## Ga5InAs6 (P3m1)
GFN1-xTB (tight binding) results
atomic volume: 24.2 Å^3/atom

## Zr2CoCuSn2 (P3m1)
PBE results
atomic volume: 19.2 Å^3/atom

## IrCo2 (P-3m1)
SevenNet-l3i5 (machine-learned potential) results
atomic volume: 12.4 Å^3/atom

## Ga2AlP3 (P3m1)
MACE-MPA-0 (machine-learned potential) results
atomic volume: 20.9 Å^3/atom

## In2AlBZrO6 (R3m)
MACE-MPA-0 (machine-learned potential) results
atomic volume: 15.8 Å^3/atom

## BiRuO3 (R3c)
PBEsol results
atomic volume: 11.8 Å^3/atom

## NaCuO (I4/mmm), under uniaxial strain of +3% in the [100] direction
PBE results
atomic volume: 15.9 Å^3/atom
observed: unstrained NaCuO (I4/mmm): volume 15.27 Å³/atom (diffraction)

## ScY (R-3m)
PBEsol results
atomic volume: 27.0 Å^3/atom